Within PBEsol on HSE06 bands + SOC, Li<sub>4</sub>SrSb<sub>2</sub> (R-3m) is found to have an isotropic average of the electron mobility at T = 300 K of 75.60 cm²/(V s), a mobility of electrons within the basal plane at T = 300 K of 64.34 cm²/(V s), a c-axis electron mobility at 300 K of 98.13 cm²/(V s), a μ<sub>p</sub> at 300 K (isotropic average) of 129.4 cm²/(V s), a basal-plane hole mobility at 300 K of 165.6 cm²/(V s) and a hole drift mobility μ<sub>p</sub> (∥ c, T = 300 K) of 56.94 cm²/(V s). Within PBEsol on HSE06 bands + SOC, InGa2AlP4 (P-42m) (-0.5% biaxial strain in the (001) plane) is found to have an isotropic average of the electron mobility at T = 300 K of 218.7 cm²/(V s), an average electron mobility μ<sub>e</sub> parallel to the strain plane at 300 K of 190.8 cm²/(V s), an electron mobility μ<sub>⊥</sub> (perpendicular to the strained plane, T = 300 K) of 274.5 cm²/(V s), a μ<sub>p</sub> at 300 K (isotropic average) of 135.1 cm²/(V s), a hole mobility at 300 K averaged over directions in the strained plane of 135.0 cm²/(V s) and a hole mobility perpendicular to the strained plane at 300 K of 135.4 cm²/(V s). Within PBEsol on HSE06 bands + SOC, GeSiC<sub>2</sub> (P-4m2) (under biaxial strain of +1% in the (001) plane) (remark: doubtful) is found to have an isotropic average of the electron mobility at T = 300 K of 1333 cm²/(V s), an average electron mobility μ<sub>e</sub> parallel to the strain plane at 300 K of 1003 cm²/(V s), a μ<sub>p</sub> at 300 K (isotropic average) of 324.9 cm²/(V s), a hole mobility at 300 K averaged over directions in the strained plane of 326.5 cm²/(V s) and a hole mobility perpendicular to the strained plane at 300 K of 321.7 cm²/(V s). Within PBEsol on HSE06 bands + SOC, ScInN2 (P4/nmm) (-0.75% biaxial strain in the (001) plane) (remark: doubtful) is found to have an isotropic average of the electron mobility at T = 300 K of 250.6 cm²/(V s), an average electron mobility μ<sub>e</sub> parallel to the strain plane at 300 K of 375.9 cm²/(V s), a μ<sub>p</sub> at 300 K (isotropic average) of 112.3 cm²/(V s) and a hole mobility at 300 K averaged over directions in the strained plane of 168.2 cm²/(V s). Within PBEsol on HSE06 bands + SOC, AlN is found to have an isotropic average of the electron mobility at T = 300 K of 841.6 cm²/(V s), a mobility of electrons within the basal plane at T = 300 K of 969.5 cm²/(V s), a c-axis electron mobility at 300 K of 585.6 cm²/(V s), an average electron mobility μ<sub>e</sub> parallel to the strain plane at 300 K of 777.6 cm²/(V s), an electron mobility μ<sub>⊥</sub> (perpendicular to the strained plane, T = 300 K) of 969.5 cm²/(V s) and a μ<sub>p</sub> at 300 K (isotropic average) of 73.12 cm²/(V s). As measured, it has an electron mobility of 426 cm²/(V s) and a hole mobility of 14 cm²/(V s) (wurtzite, highest value). Within PBEsol on HSE06 bands + SOC, Y<sub>3</sub>AlN<sub>4</sub> (R-3m) is found to have an isotropic average of the electron mobility at T = 300 K of 442.9 cm²/(V s), a mobility of electrons within the basal plane at T = 300 K of 452.0 cm²/(V s), a c-axis electron mobility at 300 K of 424.6 cm²/(V s) and a hole drift mobility μ<sub>p</sub> (∥ c, T = 300 K) of 340.2 cm²/(V s). Within PBEsol on HSE06 bands + SOC, Ba<sub>3</sub>Se<sub>2</sub>Te (P-3m1) is found to have an isotropic average of the electron mobility at T = 300 K of 42.23 cm²/(V s), a mobility of electrons within the basal plane at T = 300 K of 42.40 cm²/(V s) and a c-axis electron mobility at 300 K of 41.89 cm²/(V s). Be<sub>2</sub>SnGeP<sub>4</sub> (I-4) was studied in PBEsol on HSE06 bands + SOC, where its isotropic average of the electron mobility at T = 300 K equals 314.1 cm²/(V s), its mobility of electrons within the basal plane at T = 300 K equals 413.0 cm²/(V s), its c-axis electron mobility at 300 K equals 116.4 cm²/(V s), its μ<sub>p</sub> at 300 K (isotropic average) equals 441.0 cm²/(V s), its basal-plane hole mobility at 300 K equals 457.0 cm²/(V s) and its hole drift mobility μ<sub>p</sub> (∥ c, T = 300 K) equals 408.8 cm²/(V s). B<sub>2</sub>AsSb (R3m) (under biaxial strain of +2.4% in the (0001) plane) was studied in PBEsol on HSE06 bands + SOC, where its isotropic average of the electron mobility at T = 300 K equals 365.0 cm²/(V s), its average electron mobility μ<sub>e</sub> parallel to the strain plane at 300 K equals 419.9 cm²/(V s), its electron mobility μ<sub>⊥</sub> (perpendicular to the strained plane, T = 300 K) equals 255.2 cm²/(V s) and its hole mobility at 300 K averaged over directions in the strained plane equals 3451 cm²/(V s). GaAlAsSb (Pmm2) (under biaxial strain of -2.4% in the (001) plane) was studied in PBEsol on HSE06 bands + SOC, where its isotropic average of the electron mobility at T = 300 K equals 2173 cm²/(V s), its average electron mobility μ<sub>e</sub> parallel to the strain plane at 300 K equals 1914 cm²/(V s), its electron mobility μ<sub>⊥</sub> (perpendicular to the strained plane, T = 300 K) equals 2690 cm²/(V s), its μ<sub>p</sub> at 300 K (isotropic average) equals 1150 cm²/(V s), its hole mobility at 300 K averaged over directions in the strained plane equals 1321 cm²/(V s) and its hole mobility perpendicular to the strained plane at 300 K equals 808.6 cm²/(V s). Within PBEsol on HSE06 bands + SOC, In<sub>4</sub>C<sub>2</sub>SSe (I-4) is found to have an isotropic average of the electron mobility at T = 300 K of 1411 cm²/(V s), a mobility of electrons within the basal plane at T = 300 K of 1443 cm²/(V s), a c-axis electron mobility at 300 K of 1348 cm²/(V s), a μ<sub>p</sub> at 300 K (isotropic average) of 67.32 cm²/(V s), a basal-plane hole mobility at 300 K of 73.02 cm²/(V s) and a hole drift mobility μ<sub>p</sub> (∥ c, T = 300 K) of 55.92 cm²/(V s). Within PBEsol on HSE06 bands + SOC, MgCdS<sub>2</sub> (P3m1) is found to have an isotropic average of the electron mobility at T = 300 K of 261.4 cm²/(V s), a mobility of electrons within the basal plane at T = 300 K of 272.1 cm²/(V s), a c-axis electron mobility at 300 K of 239.8 cm²/(V s), a μ<sub>p</sub> at 300 K (isotropic average) of 17.05 cm²/(V s), a basal-plane hole mobility at 300 K of 22.12 cm²/(V s) and a hole drift mobility μ<sub>p</sub> (∥ c, T = 300 K) of 6.907 cm²/(V s). Within PBEsol on HSE06 bands + SOC, ZnSiN<sub>2</sub> (R-3m) (+1% axial strain in the [11-20] direction) (remark: doubtful) is found to have an isotropic average of the electron mobility at T = 300 K of 138.4 cm²/(V s), a longitudinal electron mobility (parallel to stress, 300 K) of 149.2 cm²/(V s) and a μ<sub>n</sub> (⊥ stress, avg., 300 K) of 133.1 cm²/(V s). Ca<sub>2</sub>SSe (R-3m) (+1.5% axial strain in the [0001] direction) was studied in PBEsol on HSE06 bands + SOC, where its isotropic average of the electron mobility at T = 300 K equals 68.52 cm²/(V s), its longitudinal electron mobility (parallel to stress, 300 K) equals 68.34 cm²/(V s), its μ<sub>n</sub> (⊥ stress, avg., 300 K) equals 68.61 cm²/(V s), its μ<sub>p</sub> at 300 K (isotropic average) equals 38.41 cm²/(V s), its longitudinal hole mobility μ<sub>h</sub> (along the stress, T = 300 K) equals 24.51 cm²/(V s) and its mean hole mobility transverse to the applied stress at 300 K equals 45.36 cm²/(V s). Cd3WN4 (I-42m) was studied in PBEsol on HSE06 bands + SOC, where its isotropic average of the electron mobility at T = 300 K equals 55.19 cm²/(V s), its mobility of electrons within the basal plane at T = 300 K equals 56.17 cm²/(V s) and its c-axis electron mobility at 300 K equals 53.22 cm²/(V s). Within PBEsol on HSE06 bands + SOC, SrZnSi<sub>2</sub>N<sub>4</sub> (I-4) is found to have an isotropic average of the electron mobility at T = 300 K of 99.91 cm²/(V s), a mobility of electrons within the basal plane at T = 300 K of 102.8 cm²/(V s) and a c-axis electron mobility at 300 K of 94.25 cm²/(V s). Within PBEsol on HSE06 bands + SOC, γ-InSe (R3m) (under biaxial strain of +2.4% in the (0001) plane) is found to have an isotropic average of the electron mobility at T = 300 K of 1272 cm²/(V s), an average electron mobility μ<sub>e</sub> parallel to the strain plane at 300 K of 999.7 cm²/(V s), an electron mobility μ<sub>⊥</sub> (perpendicular to the strained plane, T = 300 K) of 1815 cm²/(V s), a μ<sub>p</sub> at 300 K (isotropic average) of 202.0 cm²/(V s), a hole mobility at 300 K averaged over directions in the strained plane of 69.14 cm²/(V s) and a hole mobility perpendicular to the strained plane at 300 K of 467.6 cm²/(V s). Experimentally, InSe (R3m) has an electron mobility of 1390 cm²/(V s) (3.2e+14 carriers per cm³, in the basal plane, 295 K, Hall mobility, Hall effect). Experimentally, unstrained InSe (phase not stated) has a hole mobility of 5 cm²/(V s). Within PBEsol on HSE06 bands + SOC, Ga<sub>2</sub>AlN<sub>3</sub> (P3m1) is found to have an isotropic average of the electron mobility at T = 300 K of 1473 cm²/(V s), a mobility of electrons within the basal plane at T = 300 K of 1465 cm²/(V s), a c-axis electron mobility at 300 K of 1490 cm²/(V s), a longitudinal electron mobility (parallel to stress, 300 K) of 1490 cm²/(V s), a μ<sub>n</sub> (⊥ stress, avg., 300 K) of 1465 cm²/(V s) and a μ<sub>p</sub> at 300 K (isotropic average) of 65.17 cm²/(V s). AlB2N3 (I-4m2) (at 4.5 GPa) was studied in PBEsol on HSE06 bands + SOC, where its isotropic average of the electron mobility at T = 300 K equals 570.7 cm²/(V s), its mobility of electrons within the basal plane at T = 300 K equals 519.8 cm²/(V s), its c-axis electron mobility at 300 K equals 672.5 cm²/(V s), its μ<sub>p</sub> at 300 K (isotropic average) equals 85.68 cm²/(V s), its basal-plane hole mobility at 300 K equals 91.37 cm²/(V s) and its hole drift mobility μ<sub>p</sub> (∥ c, T = 300 K) equals 74.31 cm²/(V s). Within PBEsol on HSE06 bands + SOC, Sc<sub>2</sub>SSe<sub>2</sub> (Immm) (under an applied pressure of 1 GPa) is found to have an isotropic average of the electron mobility at T = 300 K of 99.97 cm²/(V s) and a μ<sub>p</sub> at 300 K (isotropic average) of 155.9 cm²/(V s). KIrS2 (P63/mmc) was studied in PBEsol on HSE06 bands + SOC, where its isotropic average of the electron mobility at T = 300 K equals 119.0 cm²/(V s), its mobility of electrons within the basal plane at T = 300 K equals 148.6 cm²/(V s), its c-axis electron mobility at 300 K equals 59.86 cm²/(V s), its μ<sub>p</sub> at 300 K (isotropic average) equals 19.38 cm²/(V s), its basal-plane hole mobility at 300 K equals 24.56 cm²/(V s) and its hole drift mobility μ<sub>p</sub> (∥ c, T = 300 K) equals 9.011 cm²/(V s). Within PBEsol on HSE06 bands + SOC, CdAlSbS (R3m) (remark: doubtful) is found to have an isotropic average of the electron mobility at T = 300 K of 624.5 cm²/(V s), a mobility of electrons within the basal plane at T = 300 K of 556.8 cm²/(V s), a c-axis electron mobility at 300 K of 760.0 cm²/(V s), a μ<sub>p</sub> at 300 K (isotropic average) of 233.1 cm²/(V s), a basal-plane hole mobility at 300 K of 327.6 cm²/(V s) and a hole drift mobility μ<sub>p</sub> (∥ c, T = 300 K) of 44.15 cm²/(V s). GaAlP<sub>2</sub> (P3m1) (+1% axial strain in the [11-20] direction) was studied in PBEsol on HSE06 bands + SOC, where its isotropic average of the electron mobility at T = 300 K equals 468.7 cm²/(V s), its longitudinal electron mobility (parallel to stress, 300 K) equals 703.6 cm²/(V s), its μ<sub>n</sub> (⊥ stress, avg., 300 K) equals 351.2 cm²/(V s), its μ<sub>p</sub> at 300 K (isotropic average) equals 233.4 cm²/(V s) and its mean hole mobility transverse to the applied stress at 300 K equals 282.1 cm²/(V s). Within PBEsol on HSE06 bands + SOC, CsCd4P3 (P4/mmm) is found to have an isotropic average of the electron mobility at T = 300 K of 81.45 cm²/(V s), a mobility of electrons within the basal plane at T = 300 K of 117.8 cm²/(V s), a c-axis electron mobility at 300 K of 8.790 cm²/(V s), a μ<sub>p</sub> at 300 K (isotropic average) of 47.53 cm²/(V s), a basal-plane hole mobility at 300 K of 33.59 cm²/(V s) and a hole drift mobility μ<sub>p</sub> (∥ c, T = 300 K) of 75.42 cm²/(V s). Within PBEsol on HSE06 bands + SOC, zinc-blende AlP (F-43m) is found to have an isotropic average of the electron mobility at T = 300 K of 549.8 cm²/(V s), an average electron mobility μ<sub>e</sub> parallel to the strain plane at 300 K of 549.8 cm²/(V s), an electron mobility μ<sub>⊥</sub> (perpendicular to the strained plane, T = 300 K) of 549.8 cm²/(V s), a μ<sub>p</sub> at 300 K (isotropic average) of 103.6 cm²/(V s), a hole mobility at 300 K averaged over directions in the strained plane of 103.6 cm²/(V s) and a hole mobility perpendicular to the strained plane at 300 K of 103.6 cm²/(V s). Measurements on it find an electron mobility of 80 cm²/(V s) (zincblende, 300 K, intrinsic). Sc<sub>3</sub>InN<sub>4</sub> (Pm-3m) (under an applied pressure of 2.5 GPa) was studied in PBEsol on HSE06 bands + SOC, where its isotropic average of the electron mobility at T = 300 K equals 369.2 cm²/(V s) and its μ<sub>p</sub> at 300 K (isotropic average) equals 231.9 cm²/(V s). MgZnO<sub>2</sub> (P6<sub>3</sub>mc) (under an applied pressure of 1.5 GPa) was studied in PBEsol on HSE06 bands + SOC, where its isotropic average of the electron mobility at T = 300 K equals 237.3 cm²/(V s), its mobility of electrons within the basal plane at T = 300 K equals 256.0 cm²/(V s) and its c-axis electron mobility at 300 K equals 199.9 cm²/(V s). Within PBEsol on HSE06 bands + SOC, half-Heusler LiZnAs (F-43m) (-1% axial strain in the [110] direction) is found to have an isotropic average of the electron mobility at T = 300 K of 364.9 cm²/(V s), a longitudinal electron mobility (parallel to stress, 300 K) of 348.6 cm²/(V s), a μ<sub>n</sub> (⊥ stress, avg., 300 K) of 373.0 cm²/(V s), a μ<sub>p</sub> at 300 K (isotropic average) of 230.0 cm²/(V s), a longitudinal hole mobility μ<sub>h</sub> (along the stress, T = 300 K) of 336.0 cm²/(V s) and a mean hole mobility transverse to the applied stress at 300 K of 177.0 cm²/(V s). When LiZnAs (F-43m) is measured, the hole mobility is 30 cm²/(V s) (1e+17 carriers per cm³, 295 K, Hall mobility, Hall effect). When unstrained LiZnAs (F-43m) is measured, the electron mobility is 4.8 cm²/(V s). ScInGa<sub>2</sub>N<sub>4</sub> (P2/m) (+2% axial strain in the [001] direction) was studied in PBEsol on HSE06 bands + SOC, where its isotropic average of the electron mobility at T = 300 K equals 445.7 cm²/(V s), its longitudinal electron mobility (parallel to stress, 300 K) equals 495.2 cm²/(V s) and its μ<sub>n</sub> (⊥ stress, avg., 300 K) equals 421.0 cm²/(V s). TaRhSn (F-43m) was studied in PBEsol on HSE06 bands + SOC, where its isotropic average of the electron mobility at T = 300 K equals 370.0 cm²/(V s), its average electron mobility μ<sub>e</sub> parallel to the strain plane at 300 K equals 370.0 cm²/(V s), its electron mobility μ<sub>⊥</sub> (perpendicular to the strained plane, T = 300 K) equals 370.0 cm²/(V s), its μ<sub>p</sub> at 300 K (isotropic average) equals 38.98 cm²/(V s), its hole mobility at 300 K averaged over directions in the strained plane equals 38.98 cm²/(V s) and its hole mobility perpendicular to the strained plane at 300 K equals 38.98 cm²/(V s). Within PBEsol on HSE06 bands + SOC, rock-salt MgSe (Fm-3m) is found to have an isotropic average of the electron mobility at T = 300 K of 142.6 cm²/(V s), an average electron mobility μ<sub>e</sub> parallel to the strain plane at 300 K of 142.6 cm²/(V s), an electron mobility μ<sub>⊥</sub> (perpendicular to the strained plane, T = 300 K) of 142.6 cm²/(V s), a μ<sub>p</sub> at 300 K (isotropic average) of 22.67 cm²/(V s), a hole mobility at 300 K averaged over directions in the strained plane of 22.67 cm²/(V s) and a hole mobility perpendicular to the strained plane at 300 K of 22.67 cm²/(V s). Within PBEsol on HSE06 bands + SOC, SiH (R-3m) is found to have an isotropic average of the electron mobility at T = 300 K of 142.4 cm²/(V s), a mobility of electrons within the basal plane at T = 300 K of 199.2 cm²/(V s), a c-axis electron mobility at 300 K of 28.68 cm²/(V s), a μ<sub>p</sub> at 300 K (isotropic average) of 128.7 cm²/(V s), a basal-plane hole mobility at 300 K of 192.8 cm²/(V s) and a hole drift mobility μ<sub>p</sub> (∥ c, T = 300 K) of 0.266 cm²/(V s).